According to PET-OMat-S (machine-learned potential), ordered AlAs$_{0.8}$Sb$_{0.2}$ (space group #82) has a ΔE$_f$ of -0.40 eV per atom. At the HSE06 level, V4W (space group I4/m) shows a ΔE$_f$ of -0.03 eV per atom. According to PBEsol, HgZn4S3Se2 (space group R3m) has a ΔE$_f$ of -0.62 eV per atom. At the r2SCAN level, ZrRuTe (space group F-43m) shows a ΔE$_f$ of -0.83 eV per atom. According to r2SCAN+D4, Bi$_2$SO$_6$ (space group #68) has a ΔE$_f$ of -1.51 eV per atom. At the HSE06 level, HfTiMoPt (space group #139) shows a ΔE$_f$ of -0.65 eV per atom. According to PET-OMAD-S (machine-learned potential), Cd5STe2Se2 (space group P1) has a ΔE$_f$ of -0.49 eV per atom. At the mBEEF level, Sr$_2$Au$_2$AsPO$_8$ (space group #38) shows a ΔE$_f$ of -1.99 eV per atom. At the r2SCAN+D4 level, Na3TeO3F3 (space group R3) shows a ΔE$_f$ of -2.13 eV per atom. According to SevenNet-0+D3(BJ) (machine-learned potential), Ag$_2$Al$_2$SeS$_3$ (space group #5) has a ΔE$_f$ of -0.76 eV per atom. At the TPSS level, ordered Cd$_{0.2}$Zn$_{0.8}$Te (space group #160) (remark: doubtful: it includes the strain energy of another functional's geometry) shows a ΔE$_f$ of -0.39 eV per atom. At the LDA level, V$_2$ZnPd$_5$ (space group #139) (remark: doubtful: it includes the strain energy of another functional's geometry) shows a ΔE$_f$ of -0.18 eV per atom. According to MS1, HfZr2SSe5 (space group Cm) (remark: doubtful: it includes the strain energy of another functional's geometry) has a ΔE$_f$ of -1.44 eV per atom. At the LDA level, Ba$_5$SrS$_2$Se$_4$ (space group #12) (remark: doubtful: it includes the strain energy of another functional's geometry) shows a ΔE$_f$ of -2.27 eV per atom. According to RPA@r2SCAN, InSiCN (space group #156) has a ΔE$_f$ of -0.15 eV per atom. At the PET-MAD-S 1.6 (machine-learned potential) level, In$_5$Al$_2$As$_5$Sb$_2$ (space group #160) shows a ΔE$_f$ of -0.36 eV per atom. At the rVV10 level, ZnCu3O4 (space group Pm-3m) shows a ΔE$_f$ of -0.79 eV per atom. According to r2SCAN, AuPd$_2$In (space group #123) has a ΔE$_f$ of -0.48 eV per atom. According to SevenNet-l3i5 (machine-learned potential), InAsS$_3$Se (space group #1) has a ΔE$_f$ of -0.20 eV per atom. At the HSE06 level, Y$_3$TaS$_7$ (space group #63) (remark: doubtful: it includes the strain energy of another functional's geometry) shows a ΔE$_f$ of -1.84 eV per atom. According to HSE06, Nb2AlC (space group R3m) has a ΔE$_f$ of -0.67 eV per atom. At the MACE-MPA-0 (machine-learned potential) level, MgCd2Sb2 (space group P-3m1) shows a ΔE$_f$ of -0.14 eV per atom. According to r2SCAN+D3(BJ)-ATM, Sr$_3$Bi$_2$Se$_6$ (space group #166) has a ΔE$_f$ of -1.48 eV per atom. According to PBEsol, Pt$_7$Ni (space group #225) has a ΔE$_f$ of -0.02 eV per atom. At the PBEsol level, PbCd5Se6 (space group R3) shows a ΔE$_f$ of -0.50 eV per atom. At the PBEsol level, ReTiMoS$_6$ (space group #156) (remark: doubtful: it includes the strain energy of another functional's geometry) shows a ΔE$_f$ of -0.92 eV per atom. At the PBEsol level, SnC$_5$Si$_2$ (space group #82) shows a ΔE$_f$ of 0.48 eV per atom. At the PET-OMat-S (machine-learned potential) level, lanthanum trialuminide (space group #221) shows a ΔE$_f$ of -0.30 eV per atom. Experiment gives LaAl3 (P63/mmc) a formation enthalpy of -176 kJ/mol, or -0.456 eV/atom (powder, direct calorimetry). According to r2SCAN, TiMo$_2$Ga$_9$ (space group #69) has a ΔE$_f$ of -0.21 eV per atom. At the MS0 level, La3In2 (space group I4/mmm) shows a ΔE$_f$ of -0.45 eV per atom. According to PBEsol, LiAgF$_2$ (space group #166) has a ΔE$_f$ of -1.95 eV per atom. At the MACE-MPA-0 (machine-learned potential) level, CaSnAs$_2$O$_8$ (space group #12) shows a ΔE$_f$ of -1.87 eV per atom.